Relaxed structures from a DFT study of Ag on Ge's site in GeO2 (P3121)

They can include metastable forms and reference structures, such as a clean host or a free molecule. Learned potentials proposed many of the starting structures, and made any amorphous part.

A periodic cell (AgGe23O48, charge -3), relaxed in r2SCAN with forces of up to 0.20 eV/Å left:
72
Lattice="-4.9875 -8.6387 0 -9.9751 0 0 0 0 -11.3487" pbc="T T T"
O -11.476 -8.472 -11.314
Ge -3.893 -6.01 -11.122
O -4.417 -4.314 -10.963
Ge -10.802 -2.2 -10.975
O -9.386 -4.89 -10.763
O -1.507 -0.573 -10.809
O -6.348 -2.451 -10.12
O -8.509 -7.359 -10.008
O -11.475 -3.456 -9.881
O -4.508 -6.85 -9.719
Ge -5.438 -3.857 -9.584
Ge -2.461 0 -9.46
Ag -13.027 -8.619 -9.437
Ge -10.422 -4.774 -9.325
O -9.472 -1.784 -9.195
O -6.494 -5.172 -9.029
O -3.513 -1.287 -8.912
O -11.342 -6.175 -8.793
O -4.395 -3.75 -8.151
O -6.496 -8.063 -8.113
Ge -5.809 -6.438 -7.952
O -9.4 -4.319 -7.948
Ge -8.867 -2.624 -7.792
O -6.484 -0.159 -7.594
Ge -3.587 -2.328 -7.502
Ge -11.049 -7.125 -7.289
O -7.134 -2.689 -7.336
O -4.254 -6.697 -7.138
O -9.3 -7.076 -7.022
O -2.023 -2.827 -6.885
O -6.741 -5.939 -6.403
O -9.425 -1.992 -6.213
Ge -6.325 -1.601 -6.162
O -4.531 -1.583 -6.228
O -11.817 -6.174 -5.972
Ge -8.348 -6.254 -5.789
Ge -3.58 -6.162 -5.607
Ge -11.017 -2.232 -5.527
O -4.068 -4.525 -5.193
O -6.955 -0.268 -5.168
O -9.227 -4.886 -5.079
O -1.524 -0.583 -5.133
O -6.316 -2.78 -4.649
O -8.463 -7.321 -4.365
O -13.982 -7.261 -4.266
O -11.211 -3.291 -4.134
Ge -5.23 -3.955 -3.958
Ge -7.979 0 -3.786
Ge -2.497 -0.004 -3.788
Ge -10.216 -4.688 -3.607
O -6.222 -5.357 -3.438
O -8.991 -1.383 -3.309
O -3.466 -1.334 -3.217
O -11.304 -5.861 -2.913
O -4.25 -3.758 -2.48
O -11.968 -8.368 -2.386
O -6.521 -8.059 -2.437
O -9.054 -4.114 -2.374
Ge -6.037 -6.412 -2.041
Ge -8.565 -2.477 -1.964
Ge -3.366 -2.387 -1.782
O -6.829 -2.462 -1.59
Ge -11.323 -7.039 -1.397
O -9.527 -7.056 -1.338
O -4.449 -6.652 -1.347
O -1.761 -2.71 -1.165
O -7.019 -5.814 -0.684
O -4.315 -1.551 -0.554
O -9.246 -1.945 -0.436
Ge -6.063 -1.503 -0.277
O -12.137 -5.947 -0.228
Ge -8.582 -6.313 -0.065

A periodic cell (AgGe23O48, charge -1), relaxed in r2SCAN:
72
Lattice="-4.9875 -8.6387 0 -9.9751 0 0 0 0 -11.3487" pbc="T T T"
Ge -11.087 -2.011 -11.295
O -6.337 -0.014 -10.954
O -1.75 -0.429 -10.876
O -4.265 -4.76 -10.829
O -9.297 -4.738 -10.838
O -14.131 -7.753 -10.51
O -6.266 -2.836 -10.004
O -8.715 -7.299 -9.935
O -11.353 -3.09 -9.918
Ag -12.684 -8.624 -9.456
Ge -7.687 -8.637 -9.457
Ge -5.3 -4.226 -9.507
Ge -10.286 -4.405 -9.405
O -6.364 -5.544 -8.994
O -3.718 -1.344 -8.978
O -11.262 -5.787 -8.904
O -9.147 -0.902 -8.426
O -9.241 -3.882 -8.087
O -4.306 -3.902 -8.075
O -11.319 -8.61 -7.971
O -6.739 -8.204 -8.038
Ge -10.989 -6.93 -7.554
Ge -6.098 -6.624 -7.619
Ge -3.612 -2.373 -7.558
Ge -8.699 -2.301 -7.484
O -4.388 -6.795 -7.227
O -9.288 -6.88 -7.094
O -7.003 -2.65 -7.089
O -1.96 -2.664 -7.014
O -11.848 -6.196 -6.169
O -4.454 -1.665 -6.175
O -6.851 -5.988 -6.144
O -9.415 -1.947 -5.894
Ge -13.551 -6.274 -5.746
Ge -8.532 -6.212 -5.655
Ge -6.148 -1.902 -5.745
Ge -11.129 -2.026 -5.574
O -4.152 -4.694 -5.207
O -6.81 -0.378 -5.173
O -1.75 -0.421 -5.168
O -9.22 -4.688 -5.128
O -13.881 -7.369 -4.394
O -8.773 -7.309 -4.29
O -6.257 -2.961 -4.331
O -11.362 -3.087 -4.18
Ge -5.226 -4.298 -3.856
Ge -7.834 -0.002 -3.786
Ge -2.764 -0.004 -3.788
Ge -10.211 -4.342 -3.706
O -6.378 -5.553 -3.386
O -3.783 -1.34 -3.288
O -11.244 -5.678 -3.233
O -8.887 -1.277 -3.176
O -11.802 -8.262 -2.396
O -6.747 -8.222 -2.401
O -9.139 -3.947 -2.354
O -4.242 -3.949 -2.429
Ge -6.152 -6.618 -1.994
Ge -3.549 -2.423 -1.91
Ge -11.14 -6.739 -1.819
Ge -8.562 -2.366 -1.818
O -4.438 -6.696 -1.675
O -9.447 -6.975 -1.39
O -1.87 -2.652 -1.417
O -6.861 -2.446 -1.389
O -11.999 -5.988 -0.479
O -6.954 -5.982 -0.549
O -4.305 -1.737 -0.481
O -9.379 -1.846 -0.342
Ge -3.721 -6.338 -0.089
Ge -8.607 -6.268 -0.006
Ge -6.005 -1.696 -0.01

A periodic cell (AgGe23O48, charge -1, atomic moments summing to 1.8 μB), relaxed in r2SCAN:
72
Lattice="-4.9875 -8.6387 0 -9.9751 0 0 0 0 -11.3487" pbc="T T T"
Ge -11.087 -2.079 -11.273
O -4.324 -4.434 -10.996
O -6.791 -0.115 -11.038
O -9.255 -4.738 -10.808
O -1.675 -0.47 -10.836
O -4.186 -7.017 -10.077
O -8.688 -7.323 -9.959
O -11.335 -3.172 -9.9
O -6.298 -2.76 -9.928
Ge -7.634 -8.629 -9.453
Ge -5.281 -4.139 -9.533
Ge -10.276 -4.494 -9.379
Ag -12.936 -8.434 -9.32
O -6.349 -5.443 -8.986
O -8.947 -1.553 -8.95
O -11.237 -5.9 -8.923
O -3.696 -1.295 -8.936
O -6.6 -8.172 -8.103
O -4.229 -3.903 -8.124
O -9.292 -4.13 -7.953
O -11.553 -8.568 -7.786
Ge -6.023 -6.569 -7.662
Ge -8.626 -2.532 -7.551
Ge -3.58 -2.374 -7.552
Ge -11.008 -6.936 -7.479
O -4.347 -6.828 -7.17
O -6.946 -2.766 -7.051
O -9.296 -7.007 -7.048
O -1.924 -2.657 -7.031
O -6.83 -5.986 -6.192
O -4.445 -1.693 -6.173
O -11.825 -6.089 -6.132
O -9.369 -1.829 -6.088
Ge -8.492 -6.255 -5.678
Ge -13.521 -6.249 -5.699
Ge -6.138 -1.916 -5.737
Ge -11.052 -1.999 -5.626
O -9.174 -4.718 -5.157
O -4.156 -4.675 -5.188
O -1.71 -0.419 -5.178
O -6.739 -0.376 -5.137
O -13.828 -7.355 -4.35
O -8.698 -7.303 -4.267
O -6.268 -2.959 -4.307
O -11.262 -3.057 -4.23
Ge -10.205 -4.388 -3.764
Ge -5.231 -4.288 -3.834
Ge -7.795 -0.015 -3.775
Ge -2.724 -0.035 -3.785
O -6.325 -5.603 -3.392
O -11.266 -5.7 -3.284
O -3.753 -1.364 -3.293
O -8.841 -1.333 -3.252
O -11.783 -8.267 -2.375
O -6.71 -8.26 -2.391
O -9.183 -4.005 -2.372
O -4.274 -3.932 -2.395
Ge -6.122 -6.653 -1.988
Ge -8.59 -2.421 -1.874
Ge -11.17 -6.712 -1.83
Ge -3.644 -2.382 -1.844
O -4.422 -6.759 -1.577
O -9.49 -6.971 -1.365
O -6.91 -2.576 -1.388
O -1.984 -2.684 -1.34
O -6.951 -5.99 -0.573
O -11.998 -5.887 -0.511
O -9.433 -1.825 -0.45
O -4.464 -1.571 -0.515
Ge -3.739 -6.056 -0.095
Ge -8.597 -6.269 -0.017
Ge -6.163 -1.715 -0.011

A periodic cell (AgGe23O48, charge +1), relaxed in r2SCAN with forces of up to 0.28 eV/Å left:
72
Lattice="-4.9875 -8.6387 0 -9.9751 0 0 0 0 -11.3487" pbc="T T T"
Ge -11.144 -2.062 -11.283
O -4.279 -4.469 -10.958
Ge -6.121 -1.732 -10.978
O -9.075 -4.693 -10.814
O -1.284 -0.461 -10.448
O -8.673 -7.43 -10.063
O -11.411 -3.286 -10.051
O -4.016 -6.932 -10.025
O -6.876 -0.144 -9.909
Ag -9.029 -0.212 -9.761
O -6.23 -2.904 -9.714
Ge -10.199 -4.436 -9.472
Ge -5.203 -4.329 -9.455
Ge -2.652 -0.006 -9.35
O -11.184 -5.888 -9.204
O -8.993 -2.072 -9.179
O -6.342 -5.58 -8.963
O -3.654 -1.401 -8.994
O -6.333 -0.051 -8.573
O -4.152 -4.038 -8.063
O -6.698 -8.215 -7.939
O -9.369 -4.247 -7.912
Ge -11.018 -6.954 -7.836
Ge -3.573 -2.454 -7.561
Ge -6.14 -6.594 -7.524
Ge -8.691 -2.644 -7.525
O -9.396 -7.129 -7.148
O -4.467 -6.895 -7.097
O -7.008 -2.774 -7.038
O -1.915 -2.646 -7.02
O -11.869 -6.316 -6.417
O -7.014 -5.93 -6.162
O -9.439 -1.664 -6.249
O -4.482 -1.738 -6.237
Ge -13.503 -6.267 -5.747
Ge -8.694 -6.269 -5.743
Ge -6.141 -2.004 -5.71
Ge -1.113 -1.871 -5.647
O -9.285 -4.673 -5.264
O -6.723 -0.405 -5.259
O -4.043 -4.673 -5.156
O -1.819 -0.333 -5.172
O -13.694 -7.299 -4.331
O -8.839 -7.257 -4.285
O -6.244 -3.015 -4.271
O -11.169 -2.864 -4.189
Ge -12.642 -8.609 -3.819
Ge -7.812 -8.592 -3.766
Ge -5.149 -4.311 -3.809
Ge -10.145 -4.236 -3.788
O -6.209 -5.655 -3.392
O -11.226 -5.548 -3.337
O -8.677 -1.305 -3.291
O -3.933 -1.221 -3.242
O -11.668 -8.191 -2.403
O -6.774 -8.241 -2.373
O -9.085 -3.908 -2.39
O -4.367 -3.816 -2.29
Ge -6.054 -6.686 -1.977
Ge -11.049 -6.608 -1.943
Ge -8.558 -2.312 -1.858
Ge -3.837 -2.208 -1.785
O -4.358 -6.851 -1.529
O -9.391 -6.883 -1.419
O -2.149 -2.415 -1.326
O -6.96 -2.222 -1.099
O -11.899 -5.889 -0.571
O -6.832 -6.019 -0.532
O -9.53 -1.696 -0.527
O -4.541 -1.394 -0.34
Ge -3.622 -6.037 -0.136
Ge -8.5 -6.253 -0.034

A periodic cell (AgGe23O48, charge +1, atomic moments summing to 1.8 μB), relaxed in r2SCAN with forces of up to 0.15 eV/Å left:
72
Lattice="-4.9875 -8.6387 0 -9.9751 0 0 0 0 -11.3487" pbc="T T T"
Ge -11.096 -2.011 -11.322
O -7.018 -0.362 -11.13
O -9.196 -4.717 -10.854
O -4.222 -4.508 -10.934
O -1.66 -0.414 -10.806
O -8.764 -7.337 -9.962
O -11.244 -3.06 -9.897
O -6.243 -2.89 -9.925
O -13.413 -6.818 -9.838
Ge -5.213 -4.25 -9.477
Ag -8.083 -0.02 -9.45
Ge -2.727 -0.012 -9.455
Ge -10.212 -4.414 -9.449
O -8.538 -1.824 -9.055
O -11.235 -5.783 -8.986
O -6.215 -5.631 -9.035
O -3.773 -1.334 -8.961
O -6.671 -8.244 -8.088
O -4.209 -3.953 -8.06
O -9.225 -4.155 -7.993
O -12.01 -8.318 -7.771
Ge -6.111 -6.651 -7.587
Ge -3.586 -2.386 -7.555
Ge -11.174 -6.745 -7.502
Ge -8.546 -2.626 -7.439
O -1.907 -2.609 -7.086
O -9.507 -7.064 -7.033
O -4.46 -6.905 -7.046
O -6.871 -2.776 -6.959
O -6.996 -5.972 -6.23
O -11.958 -5.924 -6.156
O -9.4 -1.714 -6.205
O -4.409 -1.688 -6.156
Ge -8.64 -6.285 -5.696
Ge -1.105 -1.914 -5.678
Ge -3.645 -6.219 -5.639
Ge -6.06 -1.947 -5.617
O -9.244 -4.689 -5.245
O -4.282 -4.656 -5.154
O -6.724 -0.367 -5.188
O -1.71 -0.338 -5.192
O -8.752 -7.298 -4.255
O -11.276 -2.972 -4.279
O -13.767 -7.303 -4.248
O -6.276 -2.942 -4.176
Ge -7.707 -8.633 -3.779
Ge -10.251 -4.33 -3.839
Ge -7.741 -0.005 -3.778
Ge -5.264 -4.309 -3.727
O -11.247 -5.711 -3.396
O -6.265 -5.679 -3.272
O -8.778 -1.34 -3.293
O -3.762 -1.334 -3.311
O -11.695 -8.286 -2.38
O -6.689 -8.302 -2.369
O -9.259 -3.994 -2.418
O -4.246 -3.948 -2.332
Ge -11.021 -6.709 -1.961
Ge -6.07 -6.735 -1.872
Ge -8.62 -2.437 -1.916
Ge -3.643 -2.353 -1.877
O -9.37 -6.972 -1.423
O -6.956 -2.737 -1.411
O -4.396 -6.962 -1.323
O -1.997 -2.666 -1.347
O -11.825 -5.876 -0.615
O -6.882 -6.043 -0.468
O -9.438 -1.775 -0.499
O -4.51 -1.584 -0.536
Ge -3.519 -6.026 -0.123
Ge -6.17 -1.93 -0.054
Ge -8.562 -6.279 -0.013

A periodic cell (AgGe23O48, charge +3, atomic moments summing to 1.7 μB), relaxed in r2SCAN with forces of up to 0.34 eV/Å left:
72
Lattice="-4.9875 -8.6387 0 -9.9751 0 0 0 0 -11.3487" pbc="T T T"
Ge -10.92 -1.984 -11.345
O -6.711 -0.259 -11.003
O -9.399 -4.786 -10.861
O -1.538 -0.368 -10.943
O -4.074 -4.498 -10.795
O -8.672 -7.432 -9.991
O -6.307 -2.876 -9.998
O -11.1 -2.856 -9.817
Ge -5.292 -4.237 -9.538
Ge -2.499 -0.044 -9.519
Ge -10.295 -4.362 -9.413
Ag -10.531 -8.636 -9.306
O -6.219 -5.682 -9.14
O -13.513 -8.218 -9.002
O -11.471 -5.603 -8.97
O -3.635 -1.313 -8.998
O -8.979 -0.696 -8.953
O -6.59 -8.252 -8.079
O -9.116 -4.244 -8.099
O -4.38 -3.91 -8.064
O -12.14 -8.19 -7.944
Ge -6.105 -6.612 -7.645
Ge -3.65 -2.4 -7.581
Ge -11.434 -6.574 -7.506
O -9.754 -7.054 -7.12
O -4.484 -6.735 -7.007
O -2.026 -2.725 -7.019
Ge -8.681 -3.367 -6.675
O -6.985 -2.977 -6.728
O -7.142 -5.978 -6.365
O -4.551 -1.56 -6.309
O -9.51 -1.919 -6.158
O -12.04 -5.805 -6.067
Ge -8.742 -6.425 -5.832
Ge -1.228 -1.964 -5.65
Ge -3.723 -6.119 -5.55
Ge -6.116 -1.911 -5.596
O -9.231 -4.667 -5.383
O -6.84 -0.344 -5.251
O -1.785 -0.358 -5.232
O -4.286 -4.534 -5.035
O -8.839 -7.324 -4.333
O -13.853 -7.254 -4.215
O -11.342 -3.028 -4.237
O -6.171 -2.762 -4.036
Ge -12.81 -8.626 -3.822
Ge -10.245 -4.324 -3.831
Ge -2.791 -0.008 -3.826
Ge -5.316 -4.231 -3.653
O -11.11 -5.799 -3.51
O -8.819 -1.366 -3.355
O -6.388 -5.559 -3.295
O -3.725 -1.431 -3.334
O -9.11 -4.031 -2.535
O -11.79 -8.292 -2.417
O -6.809 -8.261 -2.408
O -4.151 -4.008 -2.196
Ge -11.083 -6.742 -2
Ge -8.516 -2.452 -1.996
Ge -6.244 -6.678 -1.924
Ge -3.508 -2.283 -1.814
O -6.845 -2.708 -1.496
O -9.482 -7.056 -1.366
O -4.548 -6.769 -1.433
O -1.876 -2.693 -1.331
Ge -3.69 -5.351 -0.894
O -11.969 -5.729 -0.842
O -7.02 -5.947 -0.528
O -9.262 -1.851 -0.519
O -4.416 -1.656 -0.476
Ge -6.155 -1.868 -0.111
Ge -8.658 -6.287 -0.011

A periodic cell (AgGe23O48, charge +3, atomic moments summing to 3.5 μB), relaxed in r2SCAN with forces of up to 0.89 eV/Å left:
72
Lattice="-4.9875 -8.6387 0 -9.9751 0 0 0 0 -11.3487" pbc="T T T"
Ge -11.023 -1.986 -11.298
O -6.672 -0.306 -11.178
O -9.378 -4.731 -10.868
O -1.694 -0.396 -10.882
O -4.095 -4.478 -10.822
O -8.794 -7.389 -9.97
O -6.326 -2.897 -10.005
O -11.266 -2.97 -9.848
Ge -7.607 -8.616 -9.456
Ge -5.291 -4.253 -9.534
O -13.876 -8.384 -9.413
Ge -10.303 -4.376 -9.412
Ag -5.794 -0.038 -9.431
O -6.194 -5.702 -9.115
O -9.199 -0.908 -9.133
O -11.31 -5.746 -8.928
O -3.814 -1.207 -8.941
O -9.109 -4.103 -8.129
O -4.386 -3.885 -8.068
O -6.682 -8.215 -8.024
O -11.65 -8.33 -7.692
Ge -6.007 -6.634 -7.623
Ge -3.7 -2.359 -7.573
Ge -11.156 -6.633 -7.401
O -9.434 -6.879 -7.053
O -4.352 -6.822 -7.081
O -2.033 -2.618 -7.1
Ge -8.687 -3.244 -6.698
O -6.987 -2.878 -6.749
O -6.87 -5.913 -6.243
O -4.506 -1.593 -6.206
O -11.936 -5.81 -6.074
O -9.533 -1.828 -6.145
Ge -8.491 -6.289 -5.717
Ge -1.262 -1.914 -5.686
Ge -3.63 -6.167 -5.613
Ge -6.1 -1.904 -5.553
O -9.125 -4.566 -5.353
O -6.802 -0.347 -5.154
O -1.791 -0.316 -5.21
O -4.251 -4.6 -5.093
O -11.398 -3.035 -4.318
O -13.829 -7.249 -4.237
O -8.722 -7.202 -4.237
O -6.155 -2.848 -4.048
Ge -10.282 -4.304 -3.884
Ge -12.83 -8.626 -3.775
Ge -7.759 -8.618 -3.785
Ge -5.285 -4.322 -3.712
O -11.131 -5.791 -3.545
O -6.383 -5.599 -3.265
O -8.86 -1.354 -3.322
O -3.758 -1.384 -3.346
O -9.256 -4.018 -2.5
O -11.802 -8.265 -2.387
O -6.776 -8.296 -2.359
O -4.134 -4.041 -2.244
Ge -11.075 -6.711 -2.023
Ge -8.647 -2.455 -1.959
Ge -6.236 -6.701 -1.881
Ge -3.525 -2.309 -1.873
O -6.972 -2.803 -1.51
O -9.483 -7.031 -1.373
O -4.535 -6.783 -1.404
O -1.899 -2.668 -1.357
Ge -3.681 -5.353 -0.898
O -11.955 -5.709 -0.845
O -7.021 -5.983 -0.483
O -9.362 -1.818 -0.48
O -4.476 -1.728 -0.538
Ge -6.193 -1.993 -0.177
Ge -8.684 -6.259 -0.002

A periodic cell (AgGe23O48, charge -2, atomic moments summing to 0.9 μB), relaxed in r2SCAN with forces of up to 0.25 eV/Å left:
72
Lattice="-4.9875 -8.6387 0 -9.9751 0 0 0 0 -11.3487" pbc="T T T"
O -11.48 -8.502 -11.263
Ge -3.827 -6.112 -11.315
Ge -11.027 -2.135 -11.23
O -4.369 -4.451 -10.948
O -1.628 -0.516 -10.854
O -9.326 -4.822 -10.811
O -4.356 -7.178 -10.061
O -8.579 -7.313 -9.956
O -6.3 -2.567 -10.047
O -11.366 -3.256 -9.897
Ge -5.359 -3.978 -9.56
Ge -7.525 -8.618 -9.454
Ge -10.328 -4.6 -9.369
Ag -12.841 -8.411 -9.302
O -6.396 -5.317 -9.01
O -11.273 -6.001 -8.851
O -9.202 -1.382 -8.896
O -3.562 -1.299 -8.934
O -6.584 -8.081 -8.073
O -4.331 -3.797 -8.127
O -9.318 -4.134 -7.998
Ge -6.007 -6.459 -7.712
O -6.399 -0.061 -7.738
Ge -8.754 -2.48 -7.642
Ge -3.563 -2.337 -7.519
Ge -10.996 -7.028 -7.392
O -4.338 -6.706 -7.193
O -7.033 -2.695 -7.215
O -9.27 -6.967 -7.038
O -1.968 -2.775 -6.93
O -6.82 -5.903 -6.219
O -4.474 -1.585 -6.211
O -11.833 -6.163 -6.065
O -9.383 -2.004 -6.035
Ge -6.226 -1.728 -5.981
Ge -13.552 -6.217 -5.674
Ge -8.46 -6.229 -5.666
Ge -11.04 -2.194 -5.513
O -4.122 -4.607 -5.212
O -6.917 -0.297 -5.218
O -1.612 -0.558 -5.138
O -9.276 -4.81 -5.043
O -6.284 -2.827 -4.519
O -13.952 -7.326 -4.344
O -8.61 -7.349 -4.31
O -11.311 -3.253 -4.128
Ge -5.269 -4.122 -3.943
Ge -7.929 -0.024 -3.807
Ge -2.615 -0.038 -3.791
Ge -10.272 -4.6 -3.58
O -6.336 -5.458 -3.446
O -8.965 -1.363 -3.274
O -3.645 -1.351 -3.279
O -11.277 -5.891 -2.991
O -4.32 -3.865 -2.469
O -11.892 -8.408 -2.415
O -6.615 -8.155 -2.43
O -9.13 -4.059 -2.326
Ge -6.089 -6.516 -2.054
Ge -8.591 -2.437 -1.903
Ge -3.54 -2.413 -1.869
O -4.42 -6.657 -1.56
Ge -11.256 -7.033 -1.499
O -6.884 -2.49 -1.47
O -9.48 -7.075 -1.339
O -1.894 -2.732 -1.335
O -6.973 -5.906 -0.641
O -4.356 -1.616 -0.538
O -12.073 -5.942 -0.356
O -9.369 -1.894 -0.415
Ge -6.089 -1.548 -0.168
Ge -8.578 -6.303 -0.047

A periodic cell (AgGe23O48, atomic moments summing to 0.9 μB), relaxed in r2SCAN with forces of up to 0.14 eV/Å left:
72
Lattice="-4.9875 -8.6387 0 -9.9751 0 0 0 0 -11.3487" pbc="T T T"
Ge -11.088 -2.048 -11.296
Ge -6.183 -1.85 -11.346
O -7.005 -0.291 -11.055
O -4.256 -4.474 -10.979
O -9.16 -4.709 -10.829
O -1.645 -0.444 -10.797
O -8.743 -7.345 -9.977
O -13.665 -6.817 -9.862
O -11.26 -3.123 -9.902
O -6.221 -2.84 -9.89
Ge -5.204 -4.222 -9.5
Ag -8.261 -0.016 -9.455
Ge -2.708 -0.013 -9.456
Ge -10.192 -4.445 -9.417
O -11.206 -5.831 -9.032
O -6.269 -5.547 -9.015
O -8.674 -1.853 -9.045
O -3.753 -1.326 -8.946
O -6.65 -8.217 -8.104
O -4.179 -3.955 -8.083
O -9.252 -4.191 -7.934
O -12.007 -8.371 -7.85
Ge -11.183 -6.811 -7.568
Ge -6.11 -6.613 -7.613
Ge -3.572 -2.393 -7.551
Ge -8.533 -2.636 -7.479
O -4.468 -6.894 -7.058
O -1.893 -2.607 -7.078
O -9.518 -7.107 -7.039
O -6.863 -2.805 -6.963
O -11.94 -5.963 -6.205
O -7.007 -5.987 -6.237
O -9.356 -1.775 -6.166
O -4.405 -1.707 -6.152
Ge -8.656 -6.306 -5.719
Ge -3.62 -6.226 -5.665
Ge -11.041 -1.935 -5.672
Ge -6.068 -1.953 -5.636
O -9.231 -4.715 -5.218
O -4.257 -4.663 -5.164
O -6.714 -0.373 -5.188
O -1.683 -0.361 -5.187
O -13.754 -7.312 -4.276
O -8.739 -7.318 -4.272
O -11.263 -2.99 -4.271
O -6.258 -2.936 -4.181
Ge -10.233 -4.341 -3.818
Ge -7.725 -0.003 -3.779
Ge -2.7 -0.001 -3.783
Ge -5.243 -4.302 -3.742
O -11.24 -5.712 -3.378
O -6.264 -5.658 -3.288
O -8.767 -1.329 -3.276
O -3.745 -1.328 -3.294
O -11.69 -8.278 -2.378
O -6.667 -8.286 -2.381
O -9.238 -3.983 -2.403
O -4.233 -3.93 -2.349
Ge -11.046 -6.7 -1.927
Ge -6.042 -6.717 -1.891
Ge -8.598 -2.424 -1.896
Ge -3.657 -2.34 -1.848
O -9.38 -6.948 -1.419
O -4.359 -6.89 -1.393
O -6.94 -2.69 -1.365
O -2.008 -2.662 -1.33
O -11.841 -5.858 -0.593
O -6.871 -6.052 -0.482
O -9.442 -1.773 -0.492
O -4.519 -1.545 -0.525
Ge -3.536 -6.03 -0.077
Ge -8.55 -6.27 -0.015

A periodic cell (AgGe23O48, atomic moments summing to 2.7 μB), relaxed in r2SCAN:
72
Lattice="-4.9875 -8.6387 0 -9.9751 0 0 0 0 -11.3487" pbc="T T T"
Ge -11.022 -1.996 -11.315
O -6.662 -0.326 -11.154
O -4.288 -4.624 -10.898
O -1.673 -0.418 -10.853
O -9.233 -4.73 -10.832
O -8.74 -7.348 -9.961
O -6.28 -2.885 -9.985
O -13.99 -7.223 -9.946
O -11.3 -3.082 -9.944
Ge -5.275 -4.25 -9.478
Ag -7.68 -0.078 -9.467
Ge -2.682 -0.012 -9.462
Ge -10.263 -4.414 -9.433
O -6.318 -5.576 -8.967
O -3.74 -1.327 -8.973
O -11.287 -5.766 -8.946
O -9.082 -1.436 -8.91
O -6.687 -8.235 -8.057
O -4.258 -3.926 -8.071
O -9.279 -4.064 -8
O -11.666 -8.343 -7.789
Ge -6.061 -6.66 -7.589
Ge -3.603 -2.374 -7.563
Ge -11.058 -6.713 -7.466
Ge -8.678 -2.473 -7.526
O -9.361 -6.913 -7.055
O -4.384 -6.881 -7.102
O -6.967 -2.625 -7.119
O -1.941 -2.631 -7.048
O -6.869 -6.001 -6.155
O -4.465 -1.672 -6.191
O -11.884 -5.963 -6.095
O -9.412 -1.8 -6.066
Ge -8.538 -6.228 -5.653
Ge -3.599 -6.225 -5.663
Ge -6.142 -1.924 -5.718
Ge -11.105 -1.966 -5.625
O -9.213 -4.682 -5.155
O -4.237 -4.656 -5.194
O -6.763 -0.366 -5.183
O -1.725 -0.374 -5.18
O -13.805 -7.314 -4.288
O -8.76 -7.298 -4.265
O -6.307 -2.974 -4.306
O -11.318 -3.034 -4.236
Ge -7.725 -8.632 -3.784
Ge -10.244 -4.348 -3.758
Ge -5.252 -4.286 -3.797
Ge -7.778 -0.004 -3.783
O -11.293 -5.665 -3.257
O -6.308 -5.607 -3.306
O -3.744 -1.354 -3.312
O -8.813 -1.327 -3.256
O -11.723 -8.286 -2.404
O -6.719 -8.258 -2.385
O -9.21 -3.987 -2.373
O -4.199 -3.961 -2.415
Ge -11.118 -6.727 -1.856
Ge -6.097 -6.681 -1.921
Ge -8.562 -2.425 -1.893
Ge -3.502 -2.422 -1.927
O -4.412 -6.884 -1.462
O -6.867 -2.698 -1.484
O -9.438 -6.969 -1.389
O -1.837 -2.651 -1.414
O -11.937 -6.031 -0.45
O -6.919 -6.023 -0.502
O -4.328 -1.744 -0.521
O -9.337 -1.788 -0.436
Ge -6.025 -1.948 -0.123
Ge -8.586 -6.281 -0.005
Ge -3.66 -6.212 -0.008

A periodic cell (AgGe23O48, charge +2, atomic moments summing to 2.6 μB), relaxed in r2SCAN with forces of up to 0.86 eV/Å left:
72
Lattice="-4.9875 -8.6387 0 -9.9751 0 0 0 0 -11.3487" pbc="T T T"
Ge -10.997 -2.019 -11.286
O -6.883 -0.267 -11.106
O -9.41 -4.766 -10.856
O -1.621 -0.402 -10.897
O -4.062 -4.473 -10.785
O -6.401 -2.94 -10.052
O -8.657 -7.367 -9.965
O -11.21 -2.96 -9.806
O -14.038 -8.226 -9.555
Ge -5.316 -4.217 -9.552
Ge -7.511 -8.625 -9.455
Ag -5.646 -0.002 -9.472
Ge -10.307 -4.412 -9.377
O -9.155 -0.755 -9.175
O -6.185 -5.693 -9.129
O -3.67 -1.247 -8.95
O -11.37 -5.708 -8.875
O -9.061 -4.141 -8.141
O -4.434 -3.85 -8.067
O -6.621 -8.212 -8.005
O -11.838 -8.376 -7.809
Ge -5.999 -6.603 -7.627
Ge -3.669 -2.363 -7.572
Ge -11.253 -6.778 -7.449
O -9.493 -6.961 -7.105
O -4.357 -6.743 -7.056
O -2.038 -2.71 -7.027
O -6.981 -2.904 -6.752
Ge -8.676 -3.286 -6.7
O -6.93 -5.919 -6.276
O -4.496 -1.575 -6.222
O -9.529 -1.873 -6.142
O -11.895 -5.91 -6.049
Ge -8.554 -6.347 -5.79
Ge -3.598 -6.156 -5.584
Ge -1.247 -1.967 -5.647
Ge -6.104 -1.877 -5.601
O -9.15 -4.615 -5.376
O -1.791 -0.368 -5.191
O -6.816 -0.337 -5.17
O -4.169 -4.573 -5.045
O -8.731 -7.231 -4.278
O -11.355 -3.061 -4.261
O -13.848 -7.26 -4.23
O -6.143 -2.82 -4.086
Ge -10.25 -4.355 -3.871
Ge -12.833 -8.631 -3.781
Ge -7.769 -8.63 -3.783
Ge -5.257 -4.27 -3.71
O -11.122 -5.815 -3.498
O -6.349 -5.573 -3.316
O -8.87 -1.356 -3.331
O -3.759 -1.382 -3.291
O -9.169 -4.051 -2.532
O -11.799 -8.287 -2.396
O -6.778 -8.258 -2.374
O -4.168 -4.003 -2.198
Ge -11.086 -6.745 -1.975
Ge -8.6 -2.471 -1.984
Ge -6.225 -6.66 -1.923
Ge -3.58 -2.268 -1.78
O -6.92 -2.723 -1.529
O -4.536 -6.754 -1.413
O -9.484 -7.055 -1.343
O -1.95 -2.68 -1.302
Ge -3.685 -5.332 -0.878
O -11.963 -5.709 -0.831
O -7.024 -5.911 -0.551
O -9.354 -1.894 -0.506
O -4.526 -1.665 -0.464
Ge -6.287 -1.861 -0.123
Ge -8.653 -6.258 0
